Ag3CuS2 (I4_1/amd) (geometry: r2SCAN) was studied in DD-r²SCANH with spin-orbit coupling, where its calculated min. direct gap equals 1.01 eV. Experimentally, it has an optical gap of 1.05 eV (at room temperature, by diffuse reflectance, on a powder).
Within vdW-DF-cx, diaspore (aluminum oxyhydroxide) is found to have a shear modulus of a randomly oriented polycrystal of 119 GPa, an aggregate Young's modulus of 284 GPa, a Poisson's ratio (polycrystalline average) of 0.197, an elastic constant C11 of 340 GPa, an elastic constant C12 of 89.3 GPa and an elastic constant C13 of 80.3 GPa. As measured, AlO(OH) (Pnma) has a shear modulus of 117.2 GPa (by Brillouin spectroscopy, on a single crystal).
Within HSEsol, Cu2MnAl Heusler alloy (Fm-3m) is found to have a spin magnetic moment of Mn of 4.07 Bohr magnetons. In the lab, Cu2MnAl (Fm-3m) shows an ordered moment of 3.7 μB (for Mn, 77 K, neutron diffraction).
Within MS2, K3Ta2AsS11 (Cc) is found to have a cell volume per atom of 25.6 Å^3/atom. Measurements on it find a volume of 24.22 Å³/atom (100 K, diffraction).
Within r²SCAN+rVV10, cubic boron nitride is found to have a Γ-point TO mode frequency of 1047 cm⁻¹. As measured, BN (F-43m) has a zone-centre TO phonon of 1056 cm⁻¹ (cubic, polycrystal, 300 K, Raman).
Within evGW0, 2H-tungsten diselenide (P6_3/mmc) (structure from r2SCAN with the rVV10 vdW correction) is found to have a calculated min. direct gap of 1.98 eV. When it is measured, the smallest direct gap is 1.62 eV (300 K, piezoreflectance).
KNbO3 (Pm-3m) was studied in BLYP, where its elastic constant C33 equals 354 GPa, its elastic constant C44 equals 91.3 GPa and its elastic constant C66 equals 91.3 GPa. Experiment gives it a C44 of 90 GPa (cubic perovskite).
Within vdW-DF2, CdSb (cadmium antimonide) (Pbca) is found to have an elastic constant C33 of 45.9 GPa, an elastic constant C44 of 11.9 GPa and an elastic constant C66 of 13.4 GPa.
C15 YFe2 (Fd-3m) was studied in r²SCAN+D4, where its magnetization M equals 1.23 μB/atom. Measurements on it find a saturation moment per atom of 1 μB (10 K, saturation magnetisation).
B2 ScRh was studied in hybrid DFT (HSE06), where its ΔEf equals -1.21 eV/atom. Experimentally, it has a formation enthalpy of -189 kJ/mol (powder, direct synthesis calorimetry).
Within RPBE, BaMgF4 (barium magnesium fluoride) (Cmc2_1) is found to have a high-frequency dielectric constant of 2.20.
Within HSE06+D3, cesium tin(IV) iodide double perovskite is found to have a cell parameter a of 11.464 Å. As measured, it has a = 11.534 Å (10 K, time-of-flight neutron powder diffraction).
TbPO4 (terbium phosphate) (I4_1/amd) was studied in DFT (LDA), where its elastic constant C33 equals 394 GPa, its elastic constant C44 equals 74.9 GPa and its elastic constant C66 equals 16.7 GPa.
Within revPBE, LuCoC2 (Amm2) is found to have a magnetization M of 0.00 μB/atom.
Within BEEF-vdW, beta-RuP4 (P-1) is found to have a cell volume per atom of 15.9 Å^3/atom. As measured, RuP4 (P-1) has a volume of 15.44 Å³/atom (diffraction).
LuAu2 (I4/mmm) was studied in r²SCAN+rVV10, where its cell parameter a equals 3.627 Å and its unit cell dimension c equals 8.872 Å. In the lab, it shows a = 3.623, c = 8.875 Å (MoSi2 type).
Ag7AsS6 (P213) was studied in r²SCAN-L, where its calculated band gap Eg equals 0.66 eV.
InI (indium(I) iodide) (Cmcm) was studied in DFT (LDA), where its high-frequency dielectric constant equals 12.3. Experimentally, it has an electronic permittivity of 7.7.
MgCu2-type ZrZn2 was studied in revPBE+D3, where its magnetization M equals 0.30 μB/atom. In the lab, ZrZn2 (Fd-3m) shows a saturation moment per atom of 0.0567 μB (cubic Laves C15, extrapolated to zero temperature and zero field).
Within DFT (r2SCAN), Ca3Fe2Si3O12 (Ia-3d) is found to have a cell parameter a of 12.059 Å. In the lab, it shows a = 12.048 Å (andradite, synthetic end member).
Within BLYP, V4O7 (P-1) is found to have a ΔEf of -2.47 eV/atom. As measured, it has a formation enthalpy of -2692 kJ/mol (powder, 298.15 K, combustion calorimetry).
Within RPBE, kagome-staircase nickel orthovanadate is found to have a cell parameter a of 6.009 Å, a unit-cell parameter b of 11.608 Å and a unit cell dimension c of 8.358 Å. When it is measured, a = 5.928, b = 11.384, c = 8.241 Å (orthorhombic kagome staircase, 300 K, Cmca setting, powder XRD, on the paper's own axes).
filled skutterudite CeFe4P12 (Im-3) (on the r2SCAN structure) was studied in CAM-B3LYP, where its calculated min. direct gap equals 4.08 eV. When it is measured, the band gap is 0.1 eV (filled skutterudite, NMR).
Within vdW-DF-cx, Reuss's bound, as under hydrostatic pressure, MnSiO3 (manganese metasilicate) (P2_1/c) is found to have a B0 of 71 GPa. Measurements on it find a bulk modulus of 102 GPa (clinopyroxene P21/c).